crystal & symmetry & system & theory & remark & result & expt. \\
\hline
molybdenum nickel boride (Mo3NiB3) & #63 & - & r2SCAN+rVV10 & - & net moment 0.00 μB per atom & - \\
lutetium bismuth arsenide (Lu2BiAs) & #194 & - & r²SCAN & - & phonon-limited resistivity at 300 K along the best direction in r2SCAN 25.66 μΩ cm; ratio of the highest to the lowest resistivity by direction in r2SCAN 1.83; phonon-limited resistivity at 77 K by Ziman's formula in r2SCAN 5.51 μΩ cm; rise of the phonon-limited resistivity with temperature at 300 K in r2SCAN 0.35 % per K; Drude lifetime of the electrons at 300 K in r2SCAN 25.5 fs; plasma energy in r2SCAN 2.52 eV & - \\
AgBiS2 & R-3m & - & LDA & - & volume 20.6 Å³ per atom & AgBiS2 (P-3m1): volume = 22.79 Å³/atom (diffraction) \\
Ti3AuO & Pm-3m & - & r2SCAN+rVV10 & - & energy of formation -1.45 eV per atom & - \\
Mo2WTe2O15 & #9 & - & r²SCAN & - & electronic permittivity 5.37; largest principal refractive index 2.44; largest principal Born charge of Mo 7.96 e & - \\
lithium cobalt oxide (LiCoO2) & #227 & - & r2SCAN+U & - & quadrupole coupling of ⁷Li 0.040 MHz & - \\
lithium strontium nitride (LiSrN) & #131 & - & r²SCAN & - & net moment 0.00 μB per atom & - \\
lithium osmium beryllium silicide (LiOs2Be7Si2) & #8 & - & r²SCAN & - & energy of formation -0.27 eV per atom & - \\
Na2ZrO6 & #189 & - & r2SCAN, of the electrons alone, at long wavelengths & - & refractive index 1.604; birefringence 0.108 & - \\
CeRuRh & Imma & - & r²SCAN & - & density 10.72 g/cm³; energy above competing phases 40 meV/atom; cohesive energy 5.74 eV/atom; states at Fermi level 1.26 per eV per atom & - \\
delafossite CuGaO2 & R-3m & gap: HSE06, wavelength: 290, thickness: 500 & r2SCAN+rVV10 with independent particles and HSE06's gap & - & spread of the onset of absorption between polarisations 0.05 eV; absorption coefficient at 290 nm 0.32 per μm; limiting solar efficiency of a film 500 nm thick 0.0 %; electronic permittivity by independent particles 4.59 & - \\
gallium fluoride (GaF3) & #227 & - & r²SCAN & - & density 3.31 g/cm³; energy above competing phases 17 meV/atom; cohesive energy 4.25 eV/atom & GaF3 (R-3c): cohesive energy = 4.35 eV per atom (heats of formation); GaF3 (rhombohedral, R-3c): density = 4.47 g/cm³ \\
lanthanum tungsten nitride (La3WN5) & #140 & - & r2SCAN+rVV10 & - & energy of formation -1.50 eV per atom & - \\
barium tungsten oxide (Ba3W2O9) & #167 & - & r²SCAN & without LO-TO splitting & top optical phonon 866 cm⁻¹ & - \\
Ti2NbSn intermetallic & #225 & - & r²SCAN & the magnetic order is undecided & largest atomic moment 0.43 μB; magnetisation 0.00 T; size of the spin polarisation at Fermi level 0.0 %; lead of parallel spins over the best other order -1 meV per magnetic atom & - \\
NbBrCl3 & #12 & - & r2SCAN+rVV10 & - & net moment 0.00 μB per atom & - \\